Computed values

## Al₂Co [P3̄m1]
PBE results
remark: doubtful: it includes the strain energy of another functional's geometry
enthalpy of formation: -0.24 eV/atom

## NiPt₃GeSi₃ [Pm], biaxially strained by -1.2% in the (010) plane
PBE results
volume per atom: 14.8 A^3/atom

## ordered TiS₀.₅Se₁.₅ [P3̄m1], P3̄m1 chemical order, 12% hetero-pairs
r2SCAN+rVV10 results
remark: doubtful: it includes the strain energy of another functional's geometry
enthalpy of formation: -1.35 eV/atom

## BeZnSe₂ [P3m1]
optB88-vdW results
enthalpy of formation: -0.68 eV/atom

## MnSe [R-3m]
PBEsol results
volume per atom: 18.6 A^3/atom
experiment: MnSe (P63mc): volume = 24.70 Å³/atom (diffraction)

## rock-salt erbium monoantimonide, (111) biaxial strain, ε∥ = +2%, ε⊥ = 0
PBE results
net magnetic moment μ: 1.34 μ_B/atom

## Ga₃Al₂N₂As₃ [Imm2]
PBE results
enthalpy of formation: -0.32 eV/atom

## TaW₂Mo₃C₆ [P3m1], (0001) biaxial strain, ε∥ = +1.5%, ε⊥ = 0
r2SCAN results
remark: doubtful
strain energy: 12.48 meV/atom

## LaLuAl₂O₆ [Imm2]
SevenNet-0 (machine-learned potential) results
remark: without LO-TO splitting
maximum zone-center phonon frequency (no LO-TO splitting): 726 1/cm

## lead metastannate [C2/m]
rSCAN results
remark: doubtful: it includes the strain energy of another functional's geometry
enthalpy of formation: -1.60 eV/atom

## α-Sn2P2O7 [P21/c], +3% biaxial strain in the (001) plane
PBEsol results
largest Sn–ligand distance in the first coordination shell: 2.235 Å
relative change in the (001) interplanar spacing: -0.364 %

## Ti₂Ag [P6₃/mmc], at the lattice parameters of Ti₂Ga
PBE results
DOS near EF (about ±0.2 eV): 1.333 states/eV per atom
spin polarisation near the Fermi level: 11.96 %
max. atomic spin moment ms: 0.730 Bohr magnetons
polarization-averaged intraband plasma energy: 3.459 eV
unscreened plasma energy in the basal plane: 2.483 eV
intraband plasma energy for polarisation parallel to the c axis: 4.854 eV

## Ba2InVO6 [P4/mmm]
PBEsol results
volume per atom: 13.4 A^3/atom

## B2 CoFe, pressurized to 7.5 GPa
PBE+D2 results
remark: doubtful
mean carrier speed at the Fermi energy: 3.539 10⁵ m/s

## Hg2Bi [Fd-3m]
TPSS results
DOS near EF (about ±0.2 eV): 0.513 states/eV per atom

## SnSiO4 [Cmmm], -1.2% biaxial strain in the (010) plane
RPBE results
strain energy: 6.298 meV/atom
half-trace of the in-plane stress tensor (compression negative): -8.239 GPa

## hcp aluminium [P6₃/mmc]
WC results
DOS near EF (about ±0.2 eV): 0.425 states/eV per atom
mean carrier speed at the Fermi energy: 14.67 10⁵ m/s

## InGaO3 [R32], +1% biaxial strain in the (0001) plane, other dimensions held
PBEsol results
average electron effective mass: 0.17 m₀

## elemental tin [Ia3̄]
r2SCAN results
remark: without LO-TO splitting
maximum zone-center phonon frequency (no LO-TO splitting): 172 1/cm
experiment: Sn (beta-Sn, body-centred tetragonal, I41/amd): highest zone-centre phonon = 125.1 cm⁻¹ (300 K, Raman scattering)

## ordered Sn₀.₃Si₀.₇ [R3m], (0001) biaxial strain, ε∥ = -3%, ε⊥ = 0
r2SCAN results
DOS near EF (about ±0.2 eV): 0.080 states/eV per atom

## bismuth monotelluride [R3̄m], biaxially strained by -0.5% in the (0001) plane
PBE results
volume per atom: 33.7 A^3/atom
experiment: unstrained BiTe (P-3m1): volume = 33.89 Å³/atom (diffraction)

## CdAg2Ge [Fm-3m]
SevenNet-l3i5 (machine-learned potential) results
remark: without LO-TO splitting
maximum zone-center phonon frequency (no LO-TO splitting): 123 1/cm

## TaWS₂Se₂ [C2/m]
LDA results
volume per atom: 18.8 A^3/atom

## BaZrNi₈Sn₂ [Cmmm], uniaxial [100] strain of -0.75%
PBE results
volume per atom: 15.8 A^3/atom